Calculated properties

Experimentally, LuNiSb (F-43m) has a thermal conductivity of 5.9 W/(m K) (polycrystal, 300 K, less the electrons' part, laser flash). With PBEsol, we obtain for half-Heusler LuNiSb (F-43m) a direction-averaged lattice contribution to the thermal conductivity at 300 K of 12.32 W/m-K and an isotropic average of the lattice thermal conductivity tensor at 300 K in the absence of isotopic disorder of 12.53 W/m-K.

Calculations on 2H-silver aluminium oxide with PET-MAD-S 1.6 (machine-learned potential) yield a direction-averaged lattice contribution to the thermal conductivity at 300 K of 43.68 W/m-K, a κL perpendicular to c at 300 K of 47.34 W/m-K, a lattice thermal conductivity κL along c at 300 K of 36.37 W/m-K and an isotropic average of the lattice thermal conductivity tensor at 300 K in the absence of isotopic disorder of 44.29 W/m-K.

Calculations on Mg2HgZnTe4 (P3m1, trigonal) with PBEsol (remark: doubtful) yield a direction-averaged lattice contribution to the thermal conductivity at 300 K of 2.236 W/m-K, a κL perpendicular to c at 300 K of 2.714 W/m-K, a lattice thermal conductivity κL along c at 300 K of 1.280 W/m-K and an isotropic average of the lattice thermal conductivity tensor at 300 K in the absence of isotopic disorder of 2.272 W/m-K.

With PET-OMAD-S (machine-learned potential), we obtain for sodium monoxide (Fm-3m, cubic) a direction-averaged lattice contribution to the thermal conductivity at 300 K of 6.604 W/m-K and an isotropic average of the lattice thermal conductivity tensor at 300 K in the absence of isotopic disorder of 6.605 W/m-K.

Calculations on Si5Ge3 (P-43m, cubic) with r2SCAN yield a direction-averaged lattice contribution to the thermal conductivity at 300 K of 87.79 W/m-K and an isotropic average of the lattice thermal conductivity tensor at 300 K in the absence of isotopic disorder of 102.6 W/m-K.

Calculations on dilithium peroxide (C2/m, monoclinic) (-2.4% uniaxial strain along [010]) with r2SCAN yield a direction-averaged lattice contribution to the thermal conductivity at 300 K of 11.53 W/m-K and an isotropic average of the lattice thermal conductivity tensor at 300 K in the absence of isotopic disorder of 11.63 W/m-K.

Calculations on Mg3ZnO4 (Pmmm, orthorhombic) (at 8 GPa) with PET-MAD-S 1.6 (machine-learned potential) yield a direction-averaged lattice contribution to the thermal conductivity at 300 K of 26.75 W/m-K and an isotropic average of the lattice thermal conductivity tensor at 300 K in the absence of isotopic disorder of 28.19 W/m-K.

In the lab, Si (fcc, Fd-3m) at ambient pressure shows a thermal conductivity of 148 W/(m K) (298 K). With PET-OMat-S (machine-learned potential), we obtain for elemental silicon (C2/m, monoclinic) (at 1 GPa) a direction-averaged lattice contribution to the thermal conductivity at 300 K of 57.34 W/m-K and an isotropic average of the lattice thermal conductivity tensor at 300 K in the absence of isotopic disorder of 59.33 W/m-K.

With PET-OMAD-S+D3(BJ) (machine-learned potential), we obtain for MgZn2O3 (P3m1, trigonal) (at 10 GPa) a direction-averaged lattice contribution to the thermal conductivity at 300 K of 23.40 W/m-K, a κL perpendicular to c at 300 K of 26.45 W/m-K, a lattice thermal conductivity κL along c at 300 K of 17.32 W/m-K and an isotropic average of the lattice thermal conductivity tensor at 300 K in the absence of isotopic disorder of 24.73 W/m-K.